DFT results

We ran HSE06 on PtZn2Al in P6_3/mmc, no. 194 and found that its formation energy is -0.65 eV per atom.

When zirconium germanate (ZrGeO4) in I4_1/amd, no. 141 is calculated with PBEsol, the bulk modulus is 205 GPa. Measurements on ZrGeO4 (I41/a) find a bulk modulus of 238 GPa (high-pressure angle-dispersive powder X-ray diffraction).

We ran HSE06 on Y2CoNiIn4 in Amm2, no. 38 and found that its density of states within about 0.4 eV of the Fermi level is 0.474 states/eV per atom and its energy of mixing from YNiIn2 and YCoIn2 in the Cmcm structure is -1.596 meV/atom.

When LuCu4In in F-43m, no. 216 (+1.2% biaxial strain in the (001) plane) is calculated with PET-MAD-S 1.6 (machine-learned potential) (remark: without LO-TO splitting), the highest zone-center phonon is 276 cm⁻¹.

We ran HSE06 on LaAg2Si2 in I4/mmm and found that its density of states within about 0.2 eV of the Fermi level is 0.199 states/eV per atom.

When BeZn4S2Se3 in R3m is calculated with r2SCAN, the volume is 20.4 Å³ per atom.

When zinc selenide (ZnSe) in P6_422, no. 181 is calculated with PBEsol, the volume is 20.1 Å³ per atom. Experimentally, ZnSe (F-43m) has a volume of 22.55 Å³/atom (diffraction).

When SrAg2SiSTe3 in Cm, no. 8 is calculated with HSE06, the theoretical smallest direct gap is 1.936 eV.

When Rb2PbCd2Se4 in C2/m, no. 12 (+3% uniaxial strain along [010], other dimensions held) is calculated with r2SCAN, the mean distance to the nearest neighbour is 2.904 Å, the shortest distance from Cd to its first shell of neighbours is 2.588 Å and the longest distance from Cd to its first shell of neighbours is 2.793 Å.

We ran HSE06+D3(BJ) on 1T-niobium ditelluride (at 0.5 GPa) and found that its lowest optical phonon at the zone centre (negative if imaginary) is 123.5 cm⁻¹.

When LaY5Sc2O12 in P1, no. 1 is calculated with DD-RSH-CAM, the theoretical band gap is 7.38 eV.

We ran PBEsol on Rb2Ag2ThS4 in C2/m, no. 12 and found that its elastic Debye temperature is 212.1 K.